In experiments on HfO2 (P21/c), the volume is 11.53 Å³/atom (diffraction). anatase HfO2 was studied in DFT-LDA, where its volume equals 13.6 Å³ per atom.
Within PET-OMat-S (machine-learned potential), WHfV2O8 [Cmmm, no. 65] is found to have a volume of 11.6 Å³ per atom.
In the lab, AgAlS2 (I-42d) shows a volume of 20.80 Å³/atom (diffraction). Within r2SCAN meta-GGA, chalcopyrite AgAlS2 [I-42d, no. 122] is found to have a volume of 21.2 Å³ per atom.
Pb3CdTe4 [Imma, no. 74] (ε_biax = -2.4% in the (100) plane) was studied in DFT-LDA, where its volume equals 29.4 Å³ per atom.
Within PBE+D3(BJ), Si5C3Ge2 [I-4m2, no. 119] (ε_biax = +1.6% in the (001) plane) is found to have a volume of 13.9 Å³ per atom.
As measured, NiSc (Pm-3m) has a volume of 15.94 Å³/atom (diffraction). NiSc [Pm-3m, no. 221] was studied in DFT (PBEsol), where its volume equals 15.2 Å³ per atom.
Within MACE-MPA-0 (machine-learned potential), Cd3SeTe2 [C222] (-4.5% biaxial strain in the (100) plane) is found to have a volume of 29.2 Å³ per atom.
Within r²SCAN+D3(BJ), Nb2WMoS8 [P3m1] (+1% biaxial strain in the (0001) plane) is found to have a volume of 19.0 Å³ per atom.
Within DFT (PBEsol), Sc2InAlN4 [C2/m, no. 12] is found to have a volume of 10.9 Å³ per atom.
ordered ZnS0.5Se0.5 [P-4m2, no. 115] was studied in PET-OMat-S (machine-learned potential), where its volume equals 21.9 Å³ per atom.
Al6AsSb5 [Cm, no. 8] was studied in PET-MAD-S 1.6 (machine-learned potential), where its volume equals 28.4 Å³ per atom.
Within SevenNet-l3i5 (machine-learned potential), In5AlAs4N2 [Pmm2, no. 25] is found to have a volume of 22.4 Å³ per atom.